Calculated properties

crystal; symmetry; system; lab value; theory; result
HfGeSi; P2; at 8 GPa; -; DFT (r2SCAN); "unit-cell parameter a 5.016 Å; b-axis lattice constant 8.547 Å; c lattice constant 5.094 Å; ρ 9.750 g/cm^3; mean nearest-neighbour (NN) spacing 2.628 Å"
Al3PAsSb; P3m1; +2% uniaxial strain along [11-20], other dimensions held; -; PBE0; computed band gap 1.8 eV
Na2Zn2CS; P4mm; -; -; LAK; conduction-band effective mass 0.20 mₑ
low quartz (silicon(IV) oxide); -; -; a = 4.913, c = 5.405 Å (diffraction), density = 2.65 g/cm³ (β-quartz (low-temperature form, trigonal), 293 K); DFT (PBEsol); "unit-cell parameter a 4.958 Å; c lattice constant 5.453 Å; ρ 2.578 g/cm^3; mean nearest-neighbour (NN) spacing 1.621 Å; minimum distance from Si to any other atom 1.621 Å"
defect chalcopyrite cadmium gallium telluride; -; -1.5% uniaxial strain along [001]; -; GLLB-SC; computed band gap 1.8 eV
HgMgSeTe; R3m; -; -; DFT (PBE); "shear modulus (VRH average) 13.75 GPa; modulus of elasticity (Hill average) 36.77 GPa; elastic stiffness constant C11 63.26 GPa; elastic stiffness constant C12 30.04 GPa; elastic stiffness constant C13 23.49 GPa"
NiCo2Si3; P4/mmm; -; -; DFT (LDA); density of states within about 0.2 eV of the Fermi energy 0.647 states/eV per atom
GaAlPSb; Pmm2; -; -; DFT (PBE); heat of formation -0.3 eV/atom
Mg14SnSb; Amm2; -2.4% biaxial strain in the (001) plane; -; MS2; density of states within about 0.4 eV of the Fermi energy 0.422 states/eV per atom
MgZrO3; Cm; -1.2% biaxial strain in the (001) plane; -; CHGNet 0.3.0 (machine-learned potential); "strain energy per atom 2.272 meV/atom; average in-plane stress (tensile positive) -2.411 GPa"
TaW2Mo; P2/m; -; -; EAM (force field); min. optical phonon freq. at Γ (imag. as negative) 106.3 cm⁻¹
GaAlP2; P-4m2; at 1.5 GPa; -; DFT (PBEsol); cell volume per atom 20 Å³ per atom
Ta4VC5; R-3m; -; -; SevenNet-l3i5 (machine-learned potential); elastic stiffness constant C44 202.7 GPa
SbB5N6; P3m1; -; -; DFT (PBE); density of states within about 0.4 eV of the Fermi energy 0.051 states/eV per atom
Eu2Cd6Zn11; R-3m; -; -; PBE+U; highest spin magnetic moment among all atomic sites 6.740 Bohr magnetons
rock-salt CsF; Fm-3m; +1% biaxial strain in the (001) plane; -; MACE-MPA-0 (machine-learned potential); min. optical phonon freq. at Γ (imag. as negative) 92.73 cm⁻¹
Mn2HgCd; Fm-3m; -; -; MACE-MPA-0 (machine-learned potential); cell volume per atom 18 Å³ per atom
Mo6PtAl; Pm-3; +1.6% biaxial strain in the (110) plane, other dimensions held; -; DFT (PBEsol); "mean nearest-neighbour (NN) spacing 2.537 Å; shortest Al nearest-neighbour distance 2.763 Å; longest Al–X distance (X = first-shell neighbor) 2.793 Å"
TaNbC2; Pmma; on the lattice of TaNbN2; -; SevenNet-l3i5 (machine-learned potential); "shear modulus (VRH average) 167.5 GPa; modulus of elasticity (Hill average) 433.1 GPa; VRH Poisson's ratio 0.293; longitudinal wave speed c_L in a polycrystal 7.093 km s⁻¹; S-wave velocity of the polycrystalline material 3.837 km s⁻¹; θ_D from the mean sound velocity 575.5 K"
MoSeTe; R3m; -1% biaxial strain in the (0001) plane; -; PBE+D3(BJ); "unit-cell parameter a 3.356 Å; c lattice constant 19.81 Å; ρ 7.800 g/cm^3; mean nearest-neighbour (NN) spacing 2.587 Å; shortest Te nearest-neighbour distance 2.700 Å; longest Te–X distance (X = first-shell neighbor) 2.700 Å"
calcium dichloride; -; freestanding sheet, -1.5% uniaxial strain in its plane, at right angles to a shortest lattice vector; -; DFT (LDA); "strain energy per atom 0.808 meV/atom; uniaxial stress (tension positive) -0.382 N/m"
rhombohedral perovskite potassium metaniobate; -; -; KNbO3 (orthorhombic perovskite, Amm2): formation enthalpy = -1336 kJ/mol, or -2.769 eV/atom (powder, 298 K, oxide melt solution calorimetry with thermochemical cycle); SevenNet-l3i5 (machine-learned potential); heat of formation -2.4 eV/atom
GaAlAs2; P3m1; -; -; DFT (LDA); min. optical phonon freq. at Γ (imag. as negative) 63.77 cm⁻¹
ZnCdGa4Se8; C2; -; -; r²SCAN+rVV10; hole effective mass m_h* harmonically averaged over directions 0.374 mₑ